| crystal | symmetry | case | method | remark | result | lab value |
|---|---|---|---|---|---|---|
| rhombohedral Al1 As4 Ga4 Sb1(11-20) surface | R3m | t_film = 8.1 Å | SevenNet-l3i5 (machine-learned potential) | - | E_surf 0.52 J/m^2 | - |
| tetragonal Co1 Fe1 Hf1 Si2(100) surface | I-4m2 | t_film = 7.5 Å | HSE06 | doubtful: it includes the strain energy of another functional's geometry | E_surf 2.95 J/m^2 | - |
| ullmannite-type IrSbSe | - | Fe on the Ir site (FeIr), site fraction 1/8 | PBEsol | - | net spin magnetic moment per cell 1 Bohr magnetons; largest local spin magnetic moment μ_spin 1.071 Bohr magnetons | - |
| tetragonal H2 Pd1 Rb2(110) surface | I4/mmm | t_film = 9.0 Å | rSCAN | - | calculated minimum direct band gap 1.710 eV | - |
| monoclinic Hf3 S4 Se1 Te1 | Cm | two-dimensional crystal, 1L nanosheet | PET-OMat-S (machine-learned potential) | doubtful: it includes the strain energy of another functional's geometry | formation energy from the elements -1.42 eV atom⁻¹ | - |
| Ca2Pd9Sb4 | P-3m1 | neutral Pd interstitial, 45-atom cell | r2SCAN | - | electronic density of states near the Fermi level (within about 0.4 eV) 0.456 states/eV per atom | - |
| orthorhombic Cr4 N1(010) surface | Fdd2 | t_film = 9.2 Å | HSE06 | - | electronic density of states near the Fermi level (within about 0.2 eV) 0.420 states/eV per atom | - |
| trigonal Ge4 Ir1 | P3_121 | Mg on the Ge site (MgGe) (site 2 of 3), site fraction 1/24 | rev-vdW-DF2 | doubtful: it includes the strain energy of another functional's geometry | substitutional energy 0.29 eV | - |
| I4 Ti1 Zr1 | - | neutral I monovacancy (VI) (site 2 of 4) in a sheet, 36-atom host supercell | HSE06 | - | calculated electronic gap between occupied and empty levels 0.853 eV; net spin magnetic moment per cell 1 Bohr magnetons; largest local spin magnetic moment μ_spin 1.402 Bohr magnetons | - |
| monoclinic Mg1 Te3 Zn2(010) surface | Cc | t_film = 6.6 Å | PBEsol | - | E_surf 0.37 J/m^2 | - |
| PdS | P63/mmc | - | PBEsol | - | average volume per atom 15.7 Å³ per atom | PdS (P42/m): volume 17.08 Å³/atom (diffraction) |
| rhombohedral Ni4 Pd2 Pt1 | R3m | - | r2SCAN | - | magnetic moment per atom 0.61 μB per atom | - |
| cubic Co1 Ru1 Y2(110) surface | Fm-3m | t_film = 14.1 Å | HSE06 | doubtful: the cells may be in different spin or electronic states, so their differences needn't come from the stated change | electronic density of states near the Fermi level (within about 0.2 eV) 0.523 states/eV per atom | - |
| tetragonal Ag1 Cu1 La1 Y1 | P4mm | Zn on the Cu site (ZnCu), site fraction 1/8 | r2SCAN | - | unit cell dimension a 3.607 Å; lattice parameter c 7.410 Å; mean dopant–neighbour distance over the 13 closest atoms 3.292 Å; relative variation of the volume per atom 0.477 % | - |
| rhombohedral Au1 Ba2 Ca1(11-20) surface | R3m | t_film = 8.9 Å | r2SCAN+SOC | - | electronic density of states near the Fermi level (within about 0.2 eV) 1.152 states/eV per atom | - |
| rock-salt ScP | - | Se on the P site (SeP), site fraction 1/27 | LDA | doubtful: it includes the strain energy of another functional's geometry | substitutional energy -0.98 eV | - |
| triclinic Ge23 Se1 | P1 | two widely spaced dopants | HSE06 | doubtful: it includes the strain energy of another functional's geometry | pairwise interaction energy ΔE_int (positive = repulsive) -0.521 eV | - |
| Ga2NP | - | (110) film, about 9 Å thick (on the ordered crystal's own axes), with As for the outermost P | r2SCAN | - | ionization energy 5.52 eV | - |
| tetragonal Ga1 Ge3 Ni4 Sc2 | P-4m2 | Sn on the Ga site (SnGa), site fraction 1/4 | rVV10 | - | electronic density of states near the Fermi level (within about 0.4 eV) 0.620 states/eV per atom | - |
| tetragonal Au1 Cu2(001) surface | I4_1/amd | t_film = 23.0 Å | HISS | - | WF 4.66 eV | - |
| Ga2SeS | Pmn21 | sheet, 1 layer | LDA | - | ionization energy 6.09 eV | - |
| tetragonal Al1 Hf8(101) surface | I4/mmm | t_film = 7.8 Å | PBEsol | - | calculated band gap Eg 0.00 eV | - |
| MoPd2 | I4/mmm | Cu substituting for Pd, 1 in 18 | MACE-MPA-0 (machine-learned potential) | - | substitutional energy 0.41 eV | - |
| trigonal La1 P2 Rh2 | P3_221 | neutral La-on-Rh antisite (LaRh) (site 2 of 2), 30-atom host supercell | PBEsol | - | electronic density of states near the Fermi level (within about 0.4 eV) 0.531 states/eV per atom | - |
| BaLa2Mn2O7 | I4/mmm | - | r2SCAN | - | electronic density of states near the Fermi level (within about 0.4 eV) 0.087 states/eV per atom; spin polarization near EF 99.86 %; largest local spin magnetic moment μ_spin 3.552 Bohr magnetons | - |
| orthorhombic Fe1 Ge1 Mn1 | Pnma | Si on the Ge site (SiGe), 25% Si substitution | HISS | - | electronic density of states near the Fermi level (within about 0.4 eV) 0.279 states/eV per atom; spin polarization near EF -5.59 %; net spin magnetic moment per cell 22.89 Bohr magnetons; largest local spin magnetic moment μ_spin 3.777 Bohr magnetons | - |
| tetragonal Mn5 Ta4 V1 | P4/mmm | - | r2SCAN+rVV10 | - | calculated band gap Eg 0.00 eV | - |
| Ta5Co | C2/m | (100) surface, 19.2 Å film | PBEsol | - | average nearest-neighbour interatomic distance 2.685 Å; extent of the slab's atomic coordinates along the surface normal 17.31 Å; minimum nearest-neighbour distance 2.561 Å | - |
| D022 MoNi3(100) surface | I4/mmm | t_film = 3.5 Å | HISS | doubtful: it includes the strain energy of another functional's geometry | E_surf 2.83 J/m^2 | - |
| monoclinic Rb2MoO4 | - | Cl on the O site (ClO) (site 1 of 3), site fraction 1/16 | r2SCAN | doubtful: two programs disagree under PBEsol | largest local spin magnetic moment μ_spin 0.673 Bohr magnetons | - |
| tetragonal Au1 Cu1 Sn1(100) surface | I4/mmm | t_film = 4.1 Å | PBEsol | doubtful | electronic density of states near the Fermi level (within about 0.2 eV) 0.419 states/eV per atom | - |
| Ga2AlP2As | P3m1 | S substituting for P (site 3 of 4), 1 in 12 | PET-OMAD-S (machine-learned potential) | - | substitutional energy -0.25 eV | - |